Simulation summary

bcc Fe (Im-3m), Ni substituting for Fe, 6.25% Ni; DFT (PBE); length of lattice vector a: 2.846 Å; ⟨d⟩ from the doped site to its 8 NNs: 2.471 Å; volume change per atom: 1.589 %
(010)-oriented NbSn2 surface (Fddd, No. 70), 7.4 Å slab; DFT (PBE); surface energy γ: 1.14 J/m^2
Ta2NbSb (Ama2, No. 40); WC; theoretical E_gap: 0.00 eV
(11-20)-oriented WC-type tantalum carbide surface (P-6m2, No. 187), 4.5 Å slab; DFT (LDA); vacuum work function: 4.33 eV; vs observed: TaC (Fm-3m): work function 4.38 eV
CaF2 (calcium fluoride), (010)-oriented film, approx. thickness 8 Å, Cl instead of the outermost F; PBE0@PBE; theoretical E_gap: 5.86 eV
GeSb2Te4 (R3m); rev-vdW-DF2; cell volume per atom: 31.2 Å^3/atom
SrCaPb2Ti4O12 (I4/mmm, No. 139); B3LYP (remark: doubtful: it includes the strain energy of another functional's geometry); energy relative to the composition-weighted average of SrPbTi2O6 and CaPbTi2O6 in their P4/mmm forms: 0.620 meV per atom
NbN (niobium nitride), (10-10)-oriented film, ~8 Å thick; DFT (PBE); vacuum work function: 3.58 eV
YPtBi (yttrium platinum bismuthide) (R3m, No. 160), with -1.5% equibiaxial strain applied parallel to (111); DFT (PBEsol); length of lattice vector a: 4.631 Å; unit-cell edge length c: 11.64 Å
(100)-oriented Mg5ZnO6 surface (C2/m, No. 12), 9.0 Å slab; DFT (PBE); average nearest-neighbor distance ⟨dNN⟩: 2.048 Å; film thickness (nucleus to nucleus): 7.562 Å; shortest interatomic contact: 2.011 Å
HfZrO4 (HZO) (Cmmm, No. 65), (010) face, 3.5 Å slab; DFT (PBE); vacuum work function: 5.70 eV
Fe4NiPd3B8 (Cm, No. 8); DFT (PBE) (remark: doubtful); DOS within ~0.4 eV of EF: 0.388 states/eV per atom
(11-20)-oriented CdZnS2 surface (P3m1, No. 156), 5.9 Å slab; SevenNet-0+D3(BJ) (machine-learned potential); surface energy γ: 0.57 J/m^2
La3LuO6 (Cm, No. 8); DFT (r2SCAN); cell volume per atom: 15.6 Å^3/atom
(010)-oriented CoNiGeSi surface (Pmc21, No. 26), 17.4 Å slab; DFT (PBE); DOS within ~0.2 eV of EF: 0.358 states/eV per atom
(110)-oriented InLiO surface (P4/mmm, No. 123), 4.3 Å slab; PW91 (remark: doubtful: it includes the strain energy of another functional's geometry); surface energy γ: 0.45 J/m^2
Ga4SbAs3 (P3m1, No. 156), germanium dopant on a gallium site (site 3 of 4), 1 out of 16; PBEsol0 (remark: doubtful); total spin moment per cell: 0.000 μ_B; largest local magnetic moment (spin contribution): 0.000 μ_B
Na2ReI6 (R-3), sheet, 1 layer; rev-vdW-DF2; average nearest-neighbor distance ⟨dNN⟩: 2.840 Å; thickness d from the bottommost to the topmost atom: 3.281 Å; length of lattice vector a: 7.573 Å
Pd5AuAl9 (P31m, No. 157), well-separated dopants; MS2; DOS within ~0.4 eV of EF: 0.220 states/eV per atom
ScSb3Se2Te4, neutral tellurium-on-selenium antisite defect (3-fold site) in a sheet, 20-site supercell, all Δμ = 0 relative to the elemental phases; DFT (PBE); defect formation energy: 0.53 eV
TaP (tantalum phosphide) (I41md, No. 109), (110) face, 3.5 Å slab; DFT (PBEsol); surface energy γ: 2.50 J/m^2
SnPtS4 (P2/m, No. 10), freestanding sheet, 2 layers thick; DFT (LDA); effective mass of electrons: 0.70 m0
t-zirconia; DFT (LDA); theoretical E_gap: 3.95 eV; vs observed: band gap 5.8 eV (tetragonal)
Rh (rhodium), (110) face, 8.0 Å slab; DFT (PBE) (remark: doubtful: it includes the strain energy of another functional's geometry); surface energy γ: 2.53 J/m^2
NaCrSSe (R3m); DFT (LDA); largest local magnetic moment (spin contribution): 2.955 μ_B
ZnS (Cm), Sb substituting for S (site 1 of 5), 1 in 15; TPSS (remark: doubtful: the moment doesn't fit the electron count, so bands are partly filled on this k-mesh); total spin moment per cell: 0.750 μ_B; largest local magnetic moment (spin contribution): 0.174 μ_B
HfGeO4 (Cmmm), (010) surface, 10.0 Å film; DFT (PBE); ionisation energy: 6.94 eV
SnSiGe2O8 (Immm, No. 71); optB88-vdW; effective mass of electrons: 0.25 m0
W2MoS6, freestanding sheet; DFT (PBE); ionisation energy: 5.81 eV
Sr2HfSnO6 (C2/m); DFT (LDA); Voigt–Reuss–Hill shear modulus: 82.08 GPa; polycrystalline Young's modulus (Hill): 213.0 GPa; polycrystalline Poisson's ratio ν (Hill average): 0.297
MgCdSe2 (I-42d, No. 122), chlorine dopant on a selenium site, 1 out of 16; DFT (PBEsol); length of lattice vector a: 6.042 Å; unit-cell edge length c: 12.05 Å; ⟨d⟩ from the doped site to its 4 NNs: 2.742 Å; volume change per atom: 1.194 %
WSTe (R3m), sheet, 2 layers; SevenNet-0+D3(BJ) (machine-learned potential); energy of cleavage: 0.68 J/m^2